Simulation summary

r²SCAN+D3(BJ) gives monoclinic C₆H₄BrNO (space group P2₁) (at 2 GPa) (remark: without LO-TO splitting) a highest-frequency Γ mode without LO–TO splitting of 3245 1/cm. r2SCAN gives orthorhombic lutetium sesquisulfide (space group Fddd) a calculated smallest direct gap of 2.076 eV. PBEsol predicts that triclinic Nb₄AgCu₃O₁₂ (space group P1) has an effective mass of electrons of 0.96 mₑ. r2SCAN gives orthorhombic IrAsS (space group Pmn2₁) an effective mass of electrons of 0.54 mₑ. PBEsol predicts that PtNi2In4 (space group R-3m) (+3% uniaxial strain along [0001]) has a mean atomic volume of 19.0 Å³/atom. MACE-MPA-0 (machine-learned potential) predicts that orthorhombic Cu₃PtY₂La₂ (space group Pmm2) (Pmm2 order with 25% unlike pairs) has a mean atomic volume of 23.7 Å³/atom. rVV10 predicts that triclinic C₂₂H₁₅Cl₂O₆P (space group P1) has a unit cell dimension a of 7.851 Å, a b of 8.221 Å, a lattice parameter c of 9.448 Å, a calculated density of 1.545 g/cm³ and an average nearest-neighbor distance of 1.202 Å. As measured, C22H15Cl2O6P (P1) has a = 7.971, b = 8.391, c = 9.517 Å (293 K, on the paper's own axes). PET-OMAD-S (machine-learned potential) gives In3Al3As4P2 (space group Cm) a mean atomic volume of 24.5 Å³/atom.